When α-quartz GeO2 is calculated with vdW-DF2, the computed smallest valence-to-conduction band gap at the same k-point is 2.921 eV. When it is measured, the band gap is 6.6 eV (hexagonal, quartz type).
We ran PBE+D3(BJ) on MoSSe in Cm, No. 8 and found that its computed smallest valence-to-conduction band gap at the same k-point is 1.150 eV.
When CaFCl in P63/mmc is calculated with PBE, the computed smallest valence-to-conduction band gap at the same k-point is 5.541 eV.
We ran HSE06@PBE on B8 MgTe (under biaxial strain of +1% in the (10-10) plane) and found that its computed smallest valence-to-conduction band gap at the same k-point is 2.832 eV. Experimentally, unstrained MgTe (zincblende, F-43m) has a band gap of 3.4 eV (direct, low temperature).
When AlCuF12Pt2 in P-1, No. 2 is calculated with optB88-vdW, the computed smallest valence-to-conduction band gap at the same k-point is 0.692 eV.
When SSeZr in P3m1, No. 156 (-2.4% strain applied along the [11-20] axis) is calculated with HSE06, the computed smallest valence-to-conduction band gap at the same k-point is 1.741 eV.
When GaAlSb2 in P-4m2 is calculated with PBE0 (remark: doubtful: the step to a band edge, which was taken from another method's bands, may not hold here), the computed smallest valence-to-conduction band gap at the same k-point is 1.602 eV.
We ran LDA on wurtzite AlN in P63mc and found that its computed smallest valence-to-conduction band gap at the same k-point is 4.417 eV. Experiment gives it a band gap of 6.2 eV (2H, 300 K).
When wurtzite TeZn (under biaxial strain of -0.5% in the (0001) plane) is calculated with HSE06@PBE, the computed smallest valence-to-conduction band gap at the same k-point is 1.938 eV. Experimentally, TeZn (P63mc) has a band gap of 2.3 eV (nanostructure, micro-photoluminescence of single nanowires at room temperature).
When CuZn2GaS4 in I-42m (+1% uniaxial strain along [001]) is calculated with PBE+D3(BJ), the computed smallest valence-to-conduction band gap at the same k-point is 1.351 eV.
We ran rev-vdW-DF2 on CdO4Sn3 in P4mm, No. 99 and found that its computed smallest valence-to-conduction band gap at the same k-point is 1.443 eV.
When SnGeSi6 in R3m (at 1 GPa) is calculated with PBE, the computed smallest valence-to-conduction band gap at the same k-point is 0.241 eV.
We ran mBJ on In4O8Si in C2/m, No. 12 (external pressure of 1.5 GPa) and found that its computed smallest valence-to-conduction band gap at the same k-point is 3.382 eV.
When rhombohedral Al4C3 (+3% strain applied along the [0001] axis) is calculated with PBE+D3(BJ), the computed smallest valence-to-conduction band gap at the same k-point is 1.948 eV.
We ran HSE06 on CdS2SeZn2 in I-4m2, No. 119 (-1% strain applied along the [100] axis) and found that its computed smallest valence-to-conduction band gap at the same k-point is 2.460 eV.
When Br3Cl3Cs2Zn2 in P-6m2, No. 187 (under biaxial strain of +2.4% in the (10-10) plane) is calculated with PBE0@PBE, the computed smallest valence-to-conduction band gap at the same k-point is 5.362 eV.